At the HSE06+D3(BJ) level, ordered CuSn0.5Si0.5O3 in Pmm2 (remark: not the ground state) shows a magnetization M of 0.2 μ_B/atom.
In the lab, MnCo2Al (Fm-3m) shows a net moment of 1 μB/atom (at 4.2 K, by magnetometry, on a polycrystal). At the r2SCAN+SOC level, full-Heusler MnCo2Al (-0.8% isotropic strain within the (001) plane) shows a magnetization M of 1.0 μ_B/atom.
At the rSCAN level, PtCo3 intermetallic in Pm-3m shows a magnetization M of 1.6 μ_B/atom.
At the SOGGA level, BaCoIn3 intermetallic in Pm-3m (at the lattice parameters of BaRuIn3) (remark: doubtful) shows a magnetization M of 0.0 μ_B/atom.
At the r2SCAN+D3(BJ)-ATM level, α-Sr2VO4 in I4/mmm ((100) in-plane biaxial strain of +2.4%, no out-of-plane cell relaxation) shows a magnetization M of 0.1 μ_B/atom.
According to r²SCAN, titanium niobium molybdenum germanide (Ti3NbMoGe3) in P4mm has a magnetization M of 0.2 μ_B/atom.
In the lab, unstrained SrRuO3 (GdFeO3-type orthorhombic perovskite, Pnma) shows a saturation moment per atom of 0.32 μB (approximate). At the GGA-PBEsol level, tetragonal SRO in I4/mcm (+2% [001] uniaxial strain, lateral dimensions fixed) shows a magnetization M of 0.3 μ_B/atom.
At the GGA-PBEsol level, MgSc2Rh in P4mm (at 6 GPa) shows a magnetization M of 0.2 μ_B/atom.